According to HSE06@PBE, a 2D sheet of CaH<sub>4</sub>CdO<sub>4</sub> (space group P2/m) (1 layer) has a theoretical lowest direct bandgap of 4.492 eV. According to DFT (LDA), a 2D sheet of W<sub>2</sub>Se<sub>3</sub>Te (space group Pmn2<sub>1</sub>) (1 layer) has a theoretical lowest direct bandgap of 1.437 eV. At the PBE+D3 level, the Hg<sub>2</sub>ZnTe<sub>3</sub> (010) surface (space group Imm2) (20.6 Å film) shows a theoretical lowest direct bandgap of 0.569 eV. According to PBE+D2, a 2D sheet of GeSb<sub>2</sub>Se<sub>2</sub>Te<sub>2</sub> (space group R3m) (1 layer) has a theoretical lowest direct bandgap of 0.572 eV. At the HSEsol level, the (010) surface plane of Pb<sub>2</sub>ZrTiO<sub>6</sub> (PZT 50/50) (space group Amm2) (12.0 Å film) shows a theoretical lowest direct bandgap of 3.425 eV. According to DFT (LDA), a 2D sheet of romarchite (tin monoxide) (3 layers) has a theoretical lowest direct bandgap of 1.801 eV. As measured, bulk SnO (P4/nmm) has a smallest direct gap of 2.27 eV. According to HSE03, the Te<sub>2</sub>Se (100) surface (space group C2) (10.8 Å film) has a theoretical lowest direct bandgap of 0.939 eV. According to DFT-PBEsol, InAl<sub>2</sub>P<sub>3</sub> (space group I-4m2) has a theoretical lowest direct bandgap of 1.686 eV. At the hybrid DFT (HSE06) level, the Ge<sub>3</sub>Sn (10-10) surface (space group P-3m1) (14.4 Å film, hydrogen-capped) shows a theoretical lowest direct bandgap of 0.794 eV. At the HSE06@PBE level, the BeZnO<sub>2</sub> (110) surface (space group I-42d) (4.6 Å film) shows a theoretical lowest direct bandgap of 4.497 eV. At the HSE06@PBE level, the (11-20) surface of MgZn3S2Se2 (space group P3m1) (10.0 Å film) shows a theoretical lowest direct bandgap of 3.133 eV. At the DFT-PBEsol level, the (11-20) surface of Sn2GeSi (space group R3m) (8.5 Å film, hydrogen-capped) shows a theoretical lowest direct bandgap of 0.899 eV. At the HSE06@PBE level, BeZnSe<sub>2</sub> (space group P3m1) shows a theoretical lowest direct bandgap of 3.134 eV. At the rev-vdW-DF2 level, a sheet of SiMoN2H4 (space group Amm2) (1 layer) shows a theoretical lowest direct bandgap of 1.964 eV. According to HSE06@PBE, the wurtzite zinc sulphide (10-10) surface (13.1 Å film) has a theoretical lowest direct bandgap of 3.481 eV. Experiment gives bulk ZnS (P63mc) a band gap of 3.87 eV. At the DFT-PBEsol level, the (110) surface of CaV2O6 (space group C2/m) (10.4 Å film) shows a theoretical lowest direct bandgap of 2.402 eV. At the HSE06@PBE level, the Cd<sub>2</sub>ZnSSe<sub>2</sub> (100) surface (space group I-4m2) (6.3 Å film) shows a theoretical lowest direct bandgap of 2.446 eV. According to DFT-PBEsol, a 2D sheet of Ge<sub>3</sub>H has a theoretical lowest direct bandgap of 0.448 eV. According to DFT-PBE, InGaN2 (space group Pmc21) has a theoretical lowest direct bandgap of 0.375 eV. Experiment gives In0.5Ga0.5N (alloy, wurtzite, P63mc) a band gap of 1.75 eV (film, 295 K, optical absorption). At the PBE0@PBE level, the In<sub>2</sub>PAs (11-20) surface (space group P3m1) (8.4 Å film) shows a theoretical lowest direct bandgap of 2.563 eV. At the DFT (LDA) level, a 2D sheet of TaNbMo<sub>2</sub>O<sub>11</sub> (space group R3m) (2 layers) shows a theoretical lowest direct bandgap of 2.158 eV. At the hybrid DFT (HSE06) level, BaSbCl (space group Cc) shows a theoretical lowest direct bandgap of 1.093 eV. At the HSE06@PBE level, the wurtzite zinc oxide (10-10) surface (11.4 Å film) shows a theoretical lowest direct bandgap of 2.515 eV. As measured, bulk ZnO (wurtzite, P63mc) has a band gap of 3.37 eV (bulk). At the hybrid DFT (HSE06) level, the (11-20) surface plane of BP (boron phosphide) (space group R-3m) (6.4 Å film) shows a theoretical lowest direct bandgap of 1.313 eV. In the lab, BP (F-43m) shows a smallest direct gap of 4.25 eV (film, photo- and electroreflectance). At the DFT-PBEsol level, the Na<sub>2</sub>Ag<sub>3</sub>Cl<sub>5</sub> (010) surface (space group C2/m) (3.9 Å film) shows a theoretical lowest direct bandgap of 2.795 eV. According to HSE06@PBE, the In<sub>2</sub>AlSb<sub>3</sub> (100) surface (space group I-4m2) (9.1 Å film) has a theoretical lowest direct bandgap of 1.368 eV. At the PBE+D3(BJ) level, BiSbSeTe2 (space group R3m) (remark: doubtful: the gap is so narrow that the bands may be crossed or inverted) shows a theoretical lowest direct bandgap of 0.134 eV. According to PBE0@PBE, the zircon-type ZrSiO<sub>4</sub> (110) surface (9.4 Å film) has a theoretical lowest direct bandgap of 7.146 eV. According to DFT (LDA), a 2D sheet of alpha-germanium selenide (space group Pnma) (3 layers) has a theoretical lowest direct bandgap of 0.646 eV. Experiment gives GeSe (Pnma) a smallest direct gap of 1.52 eV (nanostructure, 4 layers, diffuse reflectance). According to DFT-PBE, the (11-20) surface of CsSbF6 (space group R-3) (12.2 Å film) has a theoretical lowest direct bandgap of 4.973 eV. According to HSE06@PBE, HfSiO4 (space group Cmmm) has a theoretical lowest direct bandgap of 3.700 eV. According to DFT-PBE, the ScGaN<sub>2</sub> (11-20) surface (space group P3m1) (6.7 Å film) has a theoretical lowest direct bandgap of 1.932 eV.